Simulation summary

compound	space group	case	measured	theory	remark	result
In2NiAg	F-43m	-	-	GGA-PBE	-	volume 18.7 Å³ per atom
MnAs	P6_3/mmc	started as wurtzite	MnAs (Pnma): volume 16.73 Å³/atom (diffraction)	MACE-MPA-0 (machine-learned potential)	not the ground state	volume 20.9 Å³ per atom
Na5AuO2S	P4/mmm	-1.6% biaxial strain in the (001) plane	-	GGA-PBE	-	theoretical smallest direct gap 2.241 eV
MoGeSi	I4mm	-	-	MACE-MPA-0 (machine-learned potential)	-	lowest optical phonon at the zone centre (negative if imaginary) 177.6 cm⁻¹
HfMo2N3	P-6m2	-	-	GGA-PBE	-	density of states within about 0.4 eV of the Fermi level 0.417 states/eV per atom; energy relative to the P-3m1 order 13.49 meV/atom
Sn4S5Se3	P3m1	-	-	PBE+D3(BJ)	-	volume 22.4 Å³ per atom
HgGeO3	R32	at 6 GPa	-	PET-OMat-S (machine-learned potential)	-	volume 11.8 Å³ per atom
TiTaC	P3m1	-	-	GGA-PBEsol	-	energy of formation -0.64 eV per atom